Simulation summary

Th₄CN₃ (space group Pm-3m) | r2SCAN | hyperbolic bandwidth 0.00 eV | C* 23 | lightness L* 59 | CIE a* 12 | CIELAB b* 19 | minimum ħω_p over polarizations 5.38 eV
Ge₄Si₅O₁₈ (space group C2) | r2SCAN | cell volume per atom 13.0 Å^3/atom
monoclinic GaTe(20-1) surface | r2SCAN+rVV10 | E_surf 0.13 J/m^2
CuSbTe₂ (space group Pnma) | HSE06+D3 | calculated band gap 0.79 eV
pseudobrookite-type Ga₂TiO₅ | HSE06 | calculated E_g^dir 4.78 eV | calculated band gap including spin-orbit coupling 4.68 eV | calculated density 5.02 g/cm3 | ΔE vs. competing phases 40 meV/atom
Ba₂AgBi (space group Amm2) | r2SCAN+rVV10 | modulus of elasticity in shear 15 GPa | elastic modulus 38 GPa
CaGa₂N₂(110) surface (space group Pnnm) | r2SCAN (remark: perhaps lowered by a distortion) | E_surf 1.33 J/m^2
SrAl₂Ge₂ (space group P-3m1) | r2SCAN+rVV10 | calculated density 4.16 g/cm3 | ΔE vs. competing phases -120 meV/atom | cohesive energy per atom 4.01 eV per atom | density of states at the Fermi level 0.06 per eV per atom
ZnIr2Se4 (space group Fd-3m), temperature: 300 | Boltzmann equation in r2SCAN | average lattice thermal conductivity at 300 K (r2SCAN) 17.0 W m⁻¹ K⁻¹ | smallest eigenvalue of the κ_L tensor at 300 K (r2SCAN-BTE) 17.03 W m⁻¹ K⁻¹ | r2SCAN Boltzmann-transport lattice thermal conductivity anisotropy (highest/lowest direction) at 300 K 1.00 | average phonon broadening relative to mode frequency at 300 K from the BTE with the r2SCAN functional 0.99 % | coherence fraction κ_C/(κ_P + κ_C) at 300 K from r2SCAN BTE calculations 1.10 %
K₂ZnTiSe₄ (space group I-42m) | PBEsol | calculated band gap 1.70 eV
ordered AlAs₀.₂P₀.₈ (space group Cmc2₁) | r2SCAN+rVV10 | cell volume per atom 20.9 Å^3/atom
LiInSn₂P₄ (space group I-4) | r2SCAN | net magnetic moment μ 0.00 μB per atom
VO (space group Cmcm) | r2SCAN+U | calculated density 5.55 g/cm3; vs experiment: VO (Fm-3m): density 5.758 g/cm³
V₄S₇(12-31) surface (space group P-3) | r2SCAN | E_surf 0.45 J/m^2
Cs₂RbSbTe₃ (space group Pnma), spin polarization neglected | r2SCAN+rVV10 | calculated density 4.05 g/cm3 | cohesive energy per atom 2.75 eV per atom
Cs₃In₂Sb₃ (space group Cmcm) | HSE06 | calculated band gap 1.05 eV
NaNbO₃ (space group Cmc2₁) | r2SCANh | calculated E_g^dir 4.19 eV | calculated band gap including spin-orbit coupling 4.12 eV | calculated density 4.63 g/cm3 | ΔE vs. competing phases 75 meV/atom; vs experiment: NaNbO3 (Pbcm): smallest direct gap 4.45 eV (295 K, spectroscopic ellipsometry), band gap 3.4 eV (approximate typical value); NaNbO3 (orthorhombic, Pbcm): density 4.55 g/cm³
Nb₉AuIn (space group I4mm) | r2SCAN | formation energy -0.03 eV per atom
NiAl₂ (space group Fm-3m) | r2SCAN | formation energy -0.45 eV per atom
Sc₃BN (space group R-3m) | PBEsol | net magnetic moment μ 0.00 μB per atom
Nb₅TcNi₂B₆ (space group Cm), element: Tc | a learned potential, harmonic, on a structure that the potential relaxed and DFT didn't | minimum optical mode frequency at Γ from a machine-learning force field (MLFF, imaginary modes negative) 136 cm⁻¹ | highest zone-centre mode wavenumber from an ML force field neglecting LO/TO splitting 636 cm⁻¹ | lowest cell-doubling zone-boundary phonon frequency (MLIP, imaginary modes shown as negative) 71 cm⁻¹ | largest imaginary phonon frequency from a machine-learning potential (given as negative, 0 if none) 0 cm⁻¹ | highest phonon wavenumber calculated with a machine-learning force field 646 cm⁻¹ | average vibrational frequency calculated with a machine-learned force field 361 cm⁻¹
Nb5C4N (space group P-3m1) | r2SCAN | net magnetic moment μ 0.00 μB per atom
orthorhombic Ga₂Se₃ | vdW-DF-cx | net magnetic moment μ 0.00 μB per atom
Sb4O4BrF3 (space group P21/m), (10-2) surface | r2SCAN+rVV10 | E_surf 0.20 J/m^2
WIrBe2 (space group Fm-3m) | SCAN | largest site-resolved magnetic moment 0.76 μB | saturation magnetic polarisation J_s 0.34 T | magnitude of the spin polarisation P at the Fermi energy 42 % | min(E_non-FM) − E_FM 47 meV per magnetic atom
Li₂Ti₃Pt₂AuAl₃ (space group Imm2) | HSE06 | formation energy -0.83 eV per atom
ordered Sr₂MgW₀.₆Mo₀.₄O₆ (space group I4/m) | r2SCAN | ε_elec from r2SCAN 4.19
CdHfN₂ (space group R-3m) | r2SCAN | modulus of elasticity in shear 74 GPa | elastic modulus 197 GPa
Co₂V₂O₇ (space group P2₁/c) | r2SCAN+U | net magnetic moment μ 0.00 μB per atom
IrV2O6 (space group P21/c), (11-1) surface | r2SCAN | electron work function 5.71 eV
CuB₃S₄ (space group C2/m), temperature: 300 | Boltzmann equation in PET-MAD, on a structure that the potential relaxed and DFT didn't | MLIP-BTE fraction of phonon thermal conductivity arising from intermode tunneling at 300 K 11.59 % | proportion of heat-carrying phonon scattering due to 4-phonon interactions at 300 K (Peierls-Boltzmann equation, machine-learning force field) 11.5 % | Λ_50 at 300 K (phonon BTE, MLIP) 5.7 nm | BTE-calculated a-axis lattice thermal conductivity κ_L at T = 300 K using a machine learning potential (MLP) 1.74 W m⁻¹ K⁻¹ | lattice thermal conductivity along the b axis at 300 K from the Boltzmann transport equation with a machine-learning potential 5.44 W m⁻¹ K⁻¹ | κ_L along c at 300 K (MLIP-BTE) 2.28 W m⁻¹ K⁻¹
VMoMn2Si2 (space group P-62m) | r2SCAN, Reuss's bound at 300 K | bulk modulus in the Reuss approximation at T = 300 K from the r2SCAN meta-GGA 158.7 GPa